Computed values

DFT (r2SCAN) run on FeCuSb (space group No. 160) finished: net spin moment = 0.00 μB per atom [experimental value: FeCuSb (P4/nmm): saturation moment per atom 0.5667 μB (polycrystal, 2 K, SQUID magnetometry)]